Calculations on LiSbTe2 in P-3m1, #164 (-1% axial strain in the [0001] direction) with PBEsol yield a mean lateral strain ε_lat of 0.235 %.
Calculations on Zn2Hg2CdS5 in Imm2, #44 (-1.5% equibiaxial strain in (010)) with r2SCAN yield a longest Hg–neighbour distance in the first coordination sphere of 2.558 Å and a lattice strain Δd/d_0 of the (010) planes of 1.326 %.
With LDA, we obtain for NbReS2Se2 in P-6m2 (-1% uniaxial strain along [1-100]) a density of states within about 0.2 eV of the Fermi energy of 0.719 states/eV per atom.
Calculations on BaSrAl2As2 in Pm with MACE-MPA-0 (machine-learned potential) yield a ΔE_f of -0.6 eV atom⁻¹.
With PBE0, we obtain for Mo2SSeTe2 in P3m1 (-2% biaxial strain in the (0001) plane) a computed band gap E_g of 1.1 eV.
Calculations on fluorite-type barium chloride (+1.5% axial strain in the [001] direction) with PBE yield a mean atomic volume of 34 Å3/atom. Experiment gives unstrained BaCl2 (Fm-3m) a volume of 32.95 Å³/atom (diffraction).
With HSE06, we obtain for AlGaSc2O6 in P-6m2, #187 (-3% biaxial (0001) strain at constant perpendicular cell length) a computed band gap E_g of 5.7 eV.
Calculations on 2H-germanium with PBEsol yield a cell parameter a of 3.996 Å, a c of 6.588 Å, a density of 5.295 g/cc, a mean nearest-neighbor separation of 2.451 Å, a shortest Ge–neighbor distance in the first coordination shell of 2.451 Å and a longest Ge–neighbour distance in the first coordination sphere of 2.465 Å. Experiment gives Ge (P63/mmc) a = 3.986, c = 6.577 Å (nanostructure, synchrotron X-ray diffraction). Experiment gives Ge (cubic, Fd-3m) a density of 5.33 g/cm³ (298 K).